First-principles data

formula & space group & theory & remark & result & expt. \\
\hline
chromium aluminum hafnium nitride (CrAlHfN$_{3}$) & No. 107 & MACE-MPA-0 (machine-learned potential) & - & G$_{VRH}$ 112.7 GPa; E$_{Hill}$ 291.8 GPa; C11 387.1 GPa; C12 130.7 GPa; C13 166.7 GPa; C33 440.6 GPa & - \\
InScSi$_{2}$O$_{7}$ & No. 12 & SevenNet-0 (machine-learned potential) & - & G$_{VRH}$ 61.32 GPa; E$_{Hill}$ 161.9 GPa; maximum zone-centre phonon frequency ω$_{max}$ of the modelled cell 1112 1/cm; ΔE vs. C2 order -1.690 meV per atom; VRH Poisson's ratio 0.320; speed of sound (longitudinal, polycrystalline) 7.537 km s⁻¹ & - \\
ordered In$_{0.25}$Ga$_{0.75}$Te$_{0.25}$Se$_{0.75}$ & No. 156 & PET-OMAD-S+D3(BJ) (machine-learned potential) & - & G$_{VRH}$ 19.83 GPa; E$_{Hill}$ 50.28 GPa; C11 79.66 GPa; C12 26.38 GPa; C13 15.37 GPa; C33 58.18 GPa & - \\
ZrBaSi$_{2}$O$_{7}$ & No. 74 & SevenNet-l3i5+D3(BJ) (machine-learned potential) & - & G$_{VRH}$ 95.40 GPa; E$_{Hill}$ 249.9 GPa & - \\
beryllium telluride & No. 216 & PET-OMAD-S (machine-learned potential) & - & G$_{VRH}$ 38.35 GPa; E$_{Hill}$ 94.35 GPa; total energy per atom referenced to the wurtzite (B4) structure -4.95 meV per atom & - \\
zirconium germanate & No. 13 & GGA-PBE & - & G$_{VRH}$ 45.43 GPa; E$_{Hill}$ 124.8 GPa; VRH Poisson's ratio 0.373; speed of sound (longitudinal, polycrystalline) 6.719 km s⁻¹; v$_{t}$ (polycrystal) 3.023 km s⁻¹ & - \\
fluorite TiO2 & Fm-3m & GGA-PBEsol & - & G$_{VRH}$ 87.66 GPa; E$_{Hill}$ 237.3 GPa; C11 634.5 GPa; C12 88.49 GPa; C44 30.74 GPa & TiO2 (rutile, P42/mnm): shear modulus 111 GPa, Young's modulus 283 GPa (ceramic) \\
Co2RuAl & Fm-3m & PET-OMat-S (machine-learned potential) & - & G$_{VRH}$ 57.25 GPa; E$_{Hill}$ 155.8 GPa; C11 205.2 GPa; C12 177.2 GPa; C44 131.2 GPa; VRH Poisson's ratio 0.361 & - \\
lithium iridium oxide (Li$_{8}$IrO$_{6}$) & No. 185 & MACE-MPA-0 (machine-learned potential) & - & G$_{VRH}$ 29.89 GPa; E$_{Hill}$ 77.81 GPa; C11 114.5 GPa; C12 48.04 GPa; C13 48.98 GPa; C33 77.71 GPa & - \\
NbSi$_{5}$C$_{6}$ & No. 156 & SevenNet-0 (machine-learned potential) & - & G$_{VRH}$ 100.1 GPa; E$_{Hill}$ 258.1 GPa; C11 353.2 GPa; C12 137.1 GPa; C13 116.9 GPa; C33 392.8 GPa & - \\
bismuth iron aluminum oxide (Bi$_{2}$FeAlO$_{6}$) & No. 146 & MACE-MPA-0 (machine-learned potential) & - & G$_{VRH}$ 48.39 GPa; E$_{Hill}$ 125.8 GPa; C11 220.6 GPa; C12 106.3 GPa; C13 38.18 GPa; C33 164.8 GPa & - \\
lead cadmium telluride (Pb$_{2}$CdTe$_{3}$) & No. 164 & MACE-MPA-0 (machine-learned potential) & - & G$_{VRH}$ 15.50 GPa; E$_{Hill}$ 41.32 GPa; C11 58.49 GPa; C12 33.39 GPa; C13 30.61 GPa; C33 64.14 GPa & - \\
iron cobalt nickel boride (Fe$_{2}$CoNiB$_{2}$) & No. 28 & PET-OMat-S (machine-learned potential) & - & G$_{VRH}$ 103.6 GPa; E$_{Hill}$ 267.6 GPa & - \\
Zn$_{2}$NI & No. 156 & vdW-DF-cx & - & G$_{VRH}$ 20.03 GPa; E$_{Hill}$ 53.28 GPa; C11 135.2 GPa; C12 49.18 GPa; C13 15.07 GPa & - \\
Sr2ZrTiO6 & Amm2 & MACE-MPA-0+D3(BJ) (machine-learned potential) & - & G$_{VRH}$ 60.17 GPa; E$_{Hill}$ 157.1 GPa; VRH Poisson's ratio 0.305; speed of sound (longitudinal, polycrystalline) 6.524 km s⁻¹; v$_{t}$ (polycrystal) 3.454 km s⁻¹; Θ$_{D}$ (elastic) 482.6 K & - \\
Sn$_{2}$GeSb & No. 8 & PET-MAD-S 1.6 (machine-learned potential) & - & G$_{VRH}$ 20.12 GPa; E$_{Hill}$ 53.69 GPa; VRH Poisson's ratio 0.334; speed of sound (longitudinal, polycrystalline) 3.424 km s⁻¹; v$_{t}$ (polycrystal) 1.709 km s⁻¹; Θ$_{D}$ (elastic) 192.7 K & - \\
CuPt-ordered In$_{0.5}$Ga$_{0.5}$As & No. 160 & GGA-PBE & doubtful & G$_{VRH}$ 29.78 GPa; E$_{Hill}$ 75.26 GPa; C11 95.29 GPa; C12 34.37 GPa; C13 27.23 GPa; C33 109.7 GPa & - \\
ordered Hf$_{0.5}$Ti$_{0.5}$N & No. 123 & PET-OMat-S (machine-learned potential) & - & G$_{VRH}$ 140.8 GPa; E$_{Hill}$ 358.0 GPa; C11 443.0 GPa; C12 208.6 GPa; C13 130.1 GPa; C33 527.0 GPa & - \\
cubic aluminum antimonide & - & PET-OMAD-S (machine-learned potential) & - & G$_{VRH}$ 29.40 GPa; E$_{Hill}$ 73.12 GPa; total-energy difference E − E_I$\bar{4}$m2 -163.1 meV per atom & shear modulus 31.9 GPa, Young's modulus 79.4 GPa (zincblende, isotropic polycrystal average) \\
ordered In$_{0.25}$Ga$_{0.75}$Se$_{0.25}$S$_{0.75}$ & No. 156 & PET-OMAD-S+D3(BJ) (machine-learned potential) & - & G$_{VRH}$ 21.86 GPa; E$_{Hill}$ 55.39 GPa; C11 97.69 GPa; C12 32.15 GPa; C13 15.25 GPa; C33 55.27 GPa & - \\
ordered Mo$_{2}$Ga$_{0.5}$Al$_{0.5}$C & No. 187 & MACE-MPA-0 (machine-learned potential) & - & G$_{VRH}$ 88.79 GPa; E$_{Hill}$ 229.1 GPa; C11 293.5 GPa; C12 112.2 GPa; C13 133.9 GPa; C33 292.0 GPa & - \\
Co-Cu-Sn compound CoCuSn$_{8}$ & No. 21 & MACE-MPA-0 (machine-learned potential) & - & G$_{VRH}$ 17.41 GPa; E$_{Hill}$ 47.32 GPa; VRH Poisson's ratio 0.359; speed of sound (longitudinal, polycrystalline) 3.233 km s⁻¹; v$_{t}$ (polycrystal) 1.515 km s⁻¹; Θ$_{D}$ (elastic) 177.3 K & - \\
Zr6CB5 & C2/m & SevenNet-l3i5 (machine-learned potential) & - & G$_{VRH}$ 99.95 GPa; E$_{Hill}$ 253.8 GPa & - \\
ordered Sn$_{0.5}$Ge$_{2.5}$N$_{4}$ & No. 216 & PET-MAD-S 1.6 (machine-learned potential) & - & G$_{VRH}$ 141.2 GPa; E$_{Hill}$ 349.4 GPa; C11 333.3 GPa; C12 166.4 GPa; C44 200.8 GPa; VRH Poisson's ratio 0.238 & - \\